Calculated properties

| Formula | Symmetry | Case | Theory | Remark | Result | expt. |
|---|---|---|---|---|---|---|
| hexagonal diamond Sn | P63/mmc | - | SevenNet-l3i5 (machine-learned potential) | - | mean atomic volume 36.6 Å³/atom | Sn (I41/amd): volume 27.06 Å³/atom (298 K, diffraction) |
| orthorhombic Pb₃SnTi₂O₉ | Cmmm, orthorhombic | at a pressure of 3 GPa | DFT-PBEsol | - | mean atomic volume 12.4 Å³/atom | - |
| rhombohedral Ga₅AlN₆ | R3, rhombohedral | - | DFT (r2SCAN) | - | E_form -0.85 eV per atom | - |
| cubic LiRuGa₂ | Fm3̄m, cubic | - | DFT-PBE | - | density of states N(E) averaged over approximately EF ± 0.2 eV 0.427 states/eV per atom; average electron speed at the Fermi level 7.010 10⁵ m/s; GH 43.07 GPa; Young's modulus (Voigt–Reuss–Hill average) 114.9 GPa; c11 135.3 GPa; c12 105.8 GPa | - |
| monoclinic InNbS₂Se₂ | Pm, monoclinic | +1.5% uniaxial deformation along [001] | rev-vdW-DF2 | doubtful | density of states N(E) averaged over approximately EF ± 0.2 eV 0.184 states/eV per atom | - |
| InGaAl4N6 | P3m1 | +0.8% biaxial strain in the (11-20) plane | DFT-PBEsol | - | mean atomic volume 11.5 Å³/atom | - |
| Mn₂PSbS₆ | - | nanosheet | DFT-PBE | - | total magnetic moment per atom 0.40 μ_B/atom | - |
| C15 ZrMo2 | Fd-3m | - | DFT-PBEsol | - | minimum optical phonon frequency ω_min at the Γ point (imaginary modes negative) 170.8 cm-1 | - |
| CuAu-ordered Ga₂SbAs | P4̄m2, tetragonal | - | revPBE | - | theoretical band gap Eg 0.00 eV | GaAs0.5Sb0.5 (alloy, F-43m): band gap 0.81 eV |
| cubic RuIr | Pm3̄m, cubic | in the RuAl lattice | DFT (LDA) | - | theoretical band gap Eg 0.00 eV | - |
| rock-salt HgS | Fm-3m | - | DFT (LDA) | - | density of states N(E) averaged over approximately EF ± 0.2 eV 0.471 states/eV per atom; average electron speed at the Fermi level 5.888 10⁵ m/s | - |
| OII-hafnium oxide | - | at a pressure of 3 GPa | DFT-PBEsol | - | mean atomic volume 9.6 Å³/atom | HfO2 (P21/c) at ambient pressure: volume 11.53 Å³/atom (diffraction) |